[DFT-r2SCAN] TlAgZn2S4 (I-42m), (101) surface: surface formation energy = 0.49 J/m^2
[DFT-r2SCAN] CdGeRb₂Te₄ (I-42m, no. 121): enthalpy of formation = -0.74 eV atom⁻¹
[r²SCAN+U] FeGaLa₂O₆ (P2₁/c, no. 14), (10-1) facet: surface formation energy = 1.29 J/m^2
[DFT-r2SCAN] Al₃Mn₄Ti₂ (I4/mmm, no. 139): incompressibility = 82 GPa
[DFT-r2SCAN] AuBiO₂ (P2₁/m, no. 11), (001) facet: surface formation energy = 0.22 J/m^2
[DFT-r2SCAN] Er₂O₇Si₂ (P2₁/c, no. 14): shear modulus μ = 71 GPa, Young's modulus E = 185 GPa; vs experiment: Young's modulus = 144 GPa (polycrystal, nanoindentation)
[the study of doping limits (r²SCAN, against HSE06's band edges)] tetragonal AgInS₂: n-type doping limit (E_CBM − EF) = -0.18 eV, p-type pinning level E_pin − E_VBM = 0.08 eV, lower of the n-type and p-type doping limits = -0.18 eV
[DFT-r2SCAN] BaCu₂GeS₄ (P3₁21, no. 152), (0001) facet: surface formation energy = 0.57 J/m^2